Computed values

r²SCAN+rVV10 predicts that rhombohedral I₆InLi₂Sb [R-3] has a V/N of 37.7 Å³ per atom.
r²SCAN gives ScAlSi [Pnma] a V/N of 17.0 Å³ per atom.
r²SCAN+rVV10 predicts that trigonal potassium calcium tin chloride K₃Ca₂SnCl₉ [P-3m1] has a V/N of 31.5 Å³ per atom.
r²SCAN predicts that orthorhombic uranium iridium germanide UIrGe₂ [Immm] has a V/N of 19.3 Å³ per atom.
r²SCAN+rVV10 gives hexagonal At₃Mo [P6₃/mcm] a V/N of 38.7 Å³ per atom.
r²SCAN gives orthorhombic Ca₅Ni intermetallic [Pnma] a V/N of 34.7 Å³ per atom.
r²SCAN predicts that trigonal Ba₂Sr₇ intermetallic [P-31m] has a V/N of 59.2 Å³ per atom.
r²SCAN gives tetragonal ScPd₉Ag₂ intermetallic [P4/mmm] a V/N of 15.5 Å³ per atom.
r²SCAN gives Co2AgSn4 [R-3m] a V/N of 19.6 Å³ per atom.
r²SCAN predicts that orthorhombic strontium calcium tin nitride Sr₃Ca₄Sn₃N₂ [Cmmm] has a V/N of 26.4 Å³ per atom.
r²SCAN+rVV10 gives triclinic Br₃CuIIn [P1] a V/N of 31.8 Å³ per atom.
r²SCAN+U gives triclinic Fe₃O₁₄P₄ [P1] a V/N of 13.2 Å³ per atom. Experiment gives Fe3O14P4 (Pnma) a volume of 13.26 Å³/atom (293 K, diffraction).
r²SCAN predicts that triclinic KZn(HSO₄)(SO₄)·2H₂O [P1] has a V/N of 10.8 Å³ per atom.
r²SCAN gives rhombohedral Ca₄PtAg₂ intermetallic [R-3m] a V/N of 26.9 Å³ per atom.
r²SCAN predicts that hexagonal zirconium rhodium selenide Zr₆RhSe₂ [P-62m] has a V/N of 19.9 Å³ per atom.
r²SCAN gives monoclinic lanthanum rhodium antimonide La₄RhSb [C2/c] a V/N of 30.9 Å³ per atom.